Calculated properties

B2 YZn | PW91 | average volume per atom: 22.5 Å3/atom; vs measured: volume = 22.56 Å³/atom (diffraction)
Pd (Fm-3m) | DFT (PBE) | average volume per atom: 15.3 Å3/atom; vs measured: volume = 14.71 Å³/atom (diffraction)